Calculated properties

PBE+D3 run on BaGeSi (space group R3m) finished: ΔEf = -0.35 eV/atom
DFT-PBE run on monoclinic HfMo₃N₄ (hafnium molybdenum nitride) (space group C2/m, monoclinic) finished: V/N = 10.5 Å³ per atom
DFT (LDA) run on hexagonal Be₅Hf intermetallic (space group P6/mmm, hexagonal) finished: average DOS within approximately ±0.2 eV of the Fermi level = 0.226 states/eV per atom
optB88-vdW run on rhombohedral SbScSe₂Te (space group R3m, rhombohedral) (remark: without LO-TO splitting) finished: top zone-centre optical mode = 245 cm-1
DFT-r2SCAN run on orthorhombic YSc₂Ga₂N₅ (yttrium scandium gallium nitride) (space group Imm2, orthorhombic), -1.6% uniaxial strain parallel to [001] finished: hole effective mass (harmonic mean over directions) = 0.440 m₀, elastic strain energy = 3.079 meV atom⁻¹, uniaxial tensile stress (negative in compression) = -5.578 GPa
DFT-PBE run on monoclinic YGaAlN₃ (yttrium gallium aluminum nitride) (space group Cm, monoclinic) (remark: doubtful: it includes the strain energy of another functional's geometry) finished: energy difference ΔE with respect to the Cc ordered configuration = 2.864 meV atom⁻¹
MS2 run on Cs2Ba2Cl3Br3 (space group Pmm2) (remark: doubtful) finished: hole effective mass (harmonic mean over directions) = 2.578 m₀
DFT-PBE run on WC-type NbN (space group P-6m2) finished: ρλ along the c-axis = 81.47 10⁻¹⁶ Ω m², energy per atom referenced to the P63/mmc structure = -21.05 meV atom⁻¹
Stillinger-Weber (force field) run on tetragonal Hg₂S₂SeZn (space group I4̄m2, tetragonal) (remark: without LO-TO splitting) finished: top zone-centre optical mode = 429 cm-1
DFT (LDA) run on rhombohedral AgCu₂Al intermetallic (space group R3m, rhombohedral) (remark: doubtful: it includes the strain energy of another functional's geometry) finished: ΔEf = -0.09 eV/atom
PET-MAD-S 1.6 (machine-learned potential) run on hexagonal CaInAs (calcium indium arsenide) (space group P6₃/mmc, hexagonal) finished: elastic constant C11 = 46.19 GPa, elastic constant C12 = 69.43 GPa, elastic constant C13 = 20.66 GPa, elastic constant C33 = 49.02 GPa, elastic constant C44 = 13.52 GPa
DFT-PBEsol run on hexagonal CuNi₃In₂ intermetallic (space group P6̄m2, hexagonal), +1% biaxial strain parallel to (0001) finished: V/N = 15.6 Å³ per atom
DFT-PBE run on monoclinic V₃Se₄ (vanadium selenide) (space group C2/m, monoclinic), +2% biaxial strain parallel to (001) finished: average DOS within approximately ±0.2 eV of the Fermi level = 0.417 states/eV per atom, spin polarisation in the vicinity of the Fermi level = 25.92 %, max. atomic spin moment ms = 2.334 μB
DFT-PBEsol run on cubic ordered Mg₀.₇₅Zn₀.₂₅S (space group Pm3̄m, cubic), -0.75% biaxial strain parallel to (001) finished: calculated E_gap = 0.00 eV
DFT-PBEsol run on monoclinic Ba₂F₆OTi (space group Cc, monoclinic), +3% uniaxial strain parallel to [010] finished: calculated E_gap = 3.92 eV
DFT-PBEsol run on monoclinic GeIn₂O₇Si (space group Cm, monoclinic), +2.4% biaxial strain parallel to (001) finished: longest center-to-vertex distance in the O coordination polyhedron = 1.760 Å, ε⊥ (normal to the (001) plane) = -2.523 %
DFT-PBEsol run on trigonal BaSi₂ (barium silicide) (space group P3̄m1, trigonal), using the CaSi₂ cell parameters finished: lowest optical phonon frequency at Γ (imaginary shown as negative) = 154.9 cm-1
HSE06@PBE run on orthorhombic TaNbO₅ (tantalum niobium oxide) (space group Pmc2₁, orthorhombic), -0.75% uniaxial strain parallel to [010] finished: calculated E_gap = 4.55 eV
PET-MAD-S 1.6 (machine-learned potential) run on 10H-SZn, +3% uniaxial strain parallel to [0001] finished: elastic strain energy = 6.194 meV atom⁻¹, uniaxial tensile stress (negative in compression) = 3.463 GPa
DFT-r2SCAN run on tetragonal PtHg₂ intermetallic (space group P4/mmm, tetragonal), -3% uniaxial strain parallel to [110] finished: V/N = 22.5 Å³ per atom; vs experiment: unstrained PtHg2 (P4/mmm): volume 21.33 Å³/atom (diffraction)
PBE+D3(BJ) run on trigonal Se (space group P3₁21, trigonal) finished: V/N = 24.4 Å³ per atom; vs experiment: volume 27.10 Å³/atom (diffraction)
PET-OMat-S (machine-learned potential) run on Y9Sc2InN12 (space group C2/m), +2% uniaxial strain along [001] finished: V/N = 14.2 Å³ per atom
DFT (LDA) run on In₃SbSe₆, 2D form finished: ⟨dNN⟩ = 2.652 Å, vertical distance between the top and bottom atoms = 6.604 Å, lattice parameter a = 3.926 Å, unit-cell edge length b = 6.756 Å, average distance from the In site to its 6 nearest neighbors = 2.774 Å
DFT-r2SCAN run on hexagonal ZrRuSi (zirconium ruthenium silicide) (space group P6̄2m, hexagonal), +2% biaxial strain parallel to (112̄0) finished: average DOS within approximately ±0.2 eV of the Fermi level = 0.422 states/eV per atom, elastic strain energy = 13.73 meV atom⁻¹, average of the two in-plane principal stresses (tension taken as positive) = 6.755 GPa
GW (G₀W₀@PBE) run on tetragonal RbLiMgF₄ (rubidium lithium magnesium fluoride) (space group P4/mmm, tetragonal) finished: calculated E_gap = 9.40 eV
DFT-PBEsol run on cubic F₂Sr (space group Fm3̄m, cubic), -1.5% biaxial strain parallel to (001) finished: calculated density = 4.431 g/cm^3, ⟨dNN⟩ = 2.482 Å, minimum distance from F to its nearest neighbors = 2.482 Å, longest center-to-vertex distance in the F coordination polyhedron = 2.482 Å, ε⊥ (normal to the (001) plane) = 1.166 %; vs experiment: unstrained F2Sr (Fm-3m): density 4.24 g/cm³ (theoretical full density)
DFT (LDA) run on NbAlN2 (space group P-3m1) finished: V/N = 9.4 Å³ per atom
DFT-HSE06 run on monoclinic TiVSn₂S₈ (titanium vanadium tin sulfide) (space group C2/m, monoclinic) finished: max. atomic spin moment ms = 0.957 μB
DFT-PBE run on orthorhombic CGePbSn (space group Pmm2, orthorhombic) finished: ΔEf = 0.80 eV/atom
SevenNet-0 (machine-learned potential) run on tetragonal PbSrTi₂O₆ (lead strontium titanium oxide) (space group P4mm, tetragonal) finished: lowest optical phonon frequency at Γ (imaginary shown as negative) = -76.17 cm-1
PET-MAD-S 1.6 (machine-learned potential) run on monoclinic GeHfN₂ (space group C2/m, monoclinic) finished: ΔEf = -0.91 eV/atom
DFT-PBE run on orthorhombic TiMo₃ intermetallic (space group Cmmm, orthorhombic), using the WMo₃ cell parameters finished: average DOS within approximately ±0.2 eV of the Fermi level = 0.883 states/eV per atom, average vF = 4.409 10⁵ m/s